With PBEsol, we obtain for the α-cristobalite GeO2 (001) surface (9.0 Å film) an electron affinity of 6.0 eV.
With PBE, we obtain for a neutral Tl vacancy in corundum-type Tl2O3 (30-atom cell) a mean outward shift of the defect site's first shell of neighbours of 0.225 Å and a largest shift of a host atom of 0.274 Å.
With PBE, we obtain for LiSbTe2 (space group P-3m1) (remark: doubtful: it includes the strain energy of another functional's geometry) a formation energy of -0.4 eV/atom.
Calculations on the (010) surface of Mg2Hg2ZnTe5 (space group Cm) (4.5 Å film) with PET-OMat-S (machine-learned potential) yield a surface energy of 0.2 J/m2.
Calculations on a neutral Li interstitial defect in α-SnO (space group P4/nmm) (under -0.75% of biaxial strain in the (001) plane, 32-atom cell, O-rich) with optB88-vdW (remark: doubtful: it includes the strain energy of another functional's geometry) yield a formation energy of 0.2 eV.
When Mo (bcc, Im-3m) is measured, the mean surface energy is 2.2 J/m². With PBE, we obtain for the bcc Mo (110) surface (17.9 Å film) a surface energy of 2.8 J/m2.
With optB88-vdW, we obtain for ScInAlN3 (space group Imm2) a computed band gap of 1.9 eV.
Calculations on the SnGe5 (11-20) surface (space group P3m1) (4.2 Å film, hydrogen-capped) with rev-vdW-DF2 yield an electron affinity of 3.5 eV.
Calculations on a sheet of MoSSe (space group P-3m1) (1 layer) with HSE06@PBE (remark: doubtful) yield an ionization potential of 6.2 eV.
With PBE, we obtain for Zr2NiP (space group P21/m) a shortest distance between two atoms of 2.316 Å.
When BaS (cubic, Fm-3m) is measured, the electron affinity is 0.84 eV (800 K). With PBE0@PBE, we obtain for the rock-salt BaS (110) surface (space group Fm-3m) (13.3 Å film) an electron affinity of 1.4 eV.
Measurements on YSn3 (Pm-3m) find a = 4.667 Å (experimental value quoted from Kawashima et al.). Calculations on AuCu3-type YSn3 (space group Pm-3m) with PBEsol yield a lattice constant a of 4.645 Å, a density of 7.373 g/cm³, a mean distance to the nearest neighbour of 3.285 Å and a shortest distance between two atoms of 3.285 Å.
Calculations on the Ge2N2O (010) surface (space group Cmc21) (11.6 Å film) with HSE06@PBE yield an electron affinity of 4.3 eV.
Experimentally, CdO (Fm-3m) has a mean surface energy of 0.5 J/m² (rough surface enthalpy from heat of dissolution of powder, heat of solution calorimetry). Calculations on the zinc-blende CdO (110) surface (14.6 Å film) with MACE-MPA-0 (machine-learned potential) yield a surface energy of 0.7 J/m2.
With PBEsol, we obtain for a neutral Ti vacancy in a sheet of HfTiTe4 (36-atom cell) a work function of 5.1 eV.
With LAK, we obtain for RbCd4As3 (space group R-3m) a density of states within about 0.4 eV of the Fermi level of 0.029 states/eV per atom.
Calculations on L12 TiPt3 (space group Pm-3m) with PBEsol yield a formation energy of -0.9 eV/atom.
Calculations on the BeTe (110) surface (space group F-43m) (11.9 Å film) with LDA yield an electron affinity of 3.8 eV.
Calculations on Fe2Co (space group Fmmm) with PBEsol yield a volume of 11 Å³/atom.
Calculations on the CdSb-type ZnAs (001) surface (11.5 Å film) with PBEsol+U yield an electron affinity of 4.2 eV.
Calculations on MgZnSe2 (space group P3m1) with PET-OMAD-S (machine-learned potential) yield a volume of 24 Å³/atom.
Calculations on a freestanding sheet of NiSnO2Cl2 (space group Pmm2) (1 layer) with rev-vdW-DF2 yield a magnetic moment of 0.3 μB/atom.
Calculations on WMo2SnTe8 (space group Pm) with PBE+D3(BJ) yield a lattice constant a of 6.330 Å, a lattice constant b of 3.515 Å, a lattice constant c of 13.73 Å, a density of 8.239 g/cm³, a mean distance to the nearest neighbour of 2.775 Å and a β of the conventional cell of 90.99 °.
Calculations on the hcp Rh (11-20) surface (8.2 Å film) with LDA (remark: doubtful: it includes the strain energy of another functional's geometry) yield a surface energy of 2.9 J/m2.
With PET-OMat-S (machine-learned potential), we obtain for a neutral B interstitial in AlB2-type ZrB2 (space group P6/mmm) (24-atom cell, Zr-rich) a formation energy of 7.1 eV.
With r2SCAN, we obtain for Sr-site La in SrSe (space group I4/mmm) (under +3% of biaxial strain in the (001) plane, 1 in 16) (remark: doubtful) a net spin moment of the cell of 0.333 μB and a largest spin moment on one atom of 0.038 μB.
With r2SCAN, we obtain for a neutral W vacancy in WP (space group P-6m2) (36-atom cell) a mean outward shift of the defect site's first shell of neighbours of -0.047 Å and a largest shift of a host atom of 0.052 Å.
With PBE, we obtain for P-site Si in Al4PAs2Sb (space group P-42m) (1 in 8) (remark: doubtful) a substitution energy of 2.1 eV.
With r2SCAN, we obtain for a neutral S vacancy (site 8 of 8) in HfSn3S8 (space group Cm) (24-atom cell) (remark: doubtful) a net spin moment of the cell of 0.222 μB and a largest spin moment on one atom of 0.021 μB.
With PBEsol, we obtain for the (11-20) surface of PbSnSSe (space group R3m) (4.2 Å film) a mean distance to the nearest neighbour of 2.667 Å, a distance between the film's outermost nuclei of 2.097 Å and a shortest distance between two atoms of 2.606 Å.
With PBEsol, we obtain for the B2NP (11-20) surface (space group R3m) (8.7 Å film) (remark: doubtful: it includes the strain energy of another functional's geometry) a surface energy of 0.6 J/m2.
With PBEsol, we obtain for the TiAl (110) surface (space group Pmmm) (4.7 Å film) a work function of 4.2 eV.